Calculated properties

Cd$_{6}$MgSe$_{3}$Te$_{4}$ [R3m, no. 160], In substitutional on Cd (site 5 of 6), 1-in-18 replacement | BEEF-vdW (remark: doubtful: it includes the strain energy of another functional's geometry) | energy of substitution: 0.58 eV
ZrNb2N [P4/nmm], (100) surface, 9.8 Å film | HSE06 hybrid DFT | computed electronic band gap: 0.00 eV
AsBaHMg [P4/nmm, no. 129], (100) slab, 11.0-Å-thick slab | r2SCAN meta-GGA | E$_{vac}$ − E$_{CBM}$: 2.15 eV
zinc-blende InSb [F-43m] | GAM | volume: 38.5 A^3/atom [experiment: volume = 33.85 Å³/atom (diffraction)]
monoclinic GdNbO$_{4}$ | GGA-PBEsol | cell parameter a: 7.053 Å | b-axis lattice constant: 11.03 Å | lattice constant c: 5.083 Å | conventional unit cell angle β: 131.0 ° [experiment: b = 11.09 Å (diffraction, on the paper's own axes)]
Pd$_{2}$Y$_{3}$ [R$\bar{3}$, no. 148] | HSE06 hybrid DFT | DOS within ~0.4 eV of E$_{F}$: 0.809 states/eV per atom
Ir$_{2}$PtTi$_{3}$ [P4/mmm, no. 123], (110) slab, 8.1-Å-thick slab | rev-vdW-DF2 | computed electronic band gap: 0.00 eV
PdTl2Br5Cl [I4mm] | HSE06 hybrid DFT | volume: 30.9 A^3/atom
kesterite Cu$_{2}$GeTe$_{4}$Zn, Al substitutional on Ge, 1-in-5 replacement | HSE06 hybrid DFT (remark: doubtful) | computed largest gap near E$_{F}$: 0.629 eV | computed HOMO-LUMO energy gap ΔE$_{HL}$: 0.000 eV
CNNbW [Cm, no. 8], neutral O interstitial defect, 24-atom cell, μ$_{i}$ = μ$_{i}$(pure element) | r2SCAN meta-GGA | defect formation energy: 3.43 eV
Pt2Al3 [P-3m1], (11-20) surface, 8.4 Å film | PET-OMat-S (machine-learned potential) | specific surface energy: 1.31 J m⁻²
BaIn$_{9}$Ir$_{2}$ [P6/mmm, no. 191], Cd substitutional on In (10-fold site), 1-in-18 replacement | r2SCAN meta-GGA | cell parameter a: 8.922 Å | lattice constant c: 4.295 Å | mean distance between the dopant and its 10 nearest neighbours: 3.155 Å | ΔV$_{atom}$/V$_{atom}$: -0.436 %
GeI$_{4}$Pb [C2/m, no. 12], 2D sheet, 2 layers thick | r2SCAN+rVV10 | E$_{vac}$ − E$_{CBM}$: 3.79 eV
As$_{4}$Cd$_{2}$GeSn [I$\bar{4}$2m, no. 121], neutral Cu interstitial defect, 32-atom cell, μ$_{i}$ = μ$_{i}$(pure element) | HSE06 hybrid DFT (remark: doubtful: it includes the strain energy of another functional's geometry) | defect formation energy: 0.73 eV
AuCuAl [Ama2] | DFT-LDA (remark: doubtful) | DOS within ~0.4 eV of E$_{F}$: 0.253 states/eV per atom
AgCl [R3m, no. 160], (11$\bar{2}$0) slab, 10.4-Å-thick slab | WC (remark: doubtful: it includes the strain energy of another functional's geometry) | specific surface energy: 0.08 J m⁻²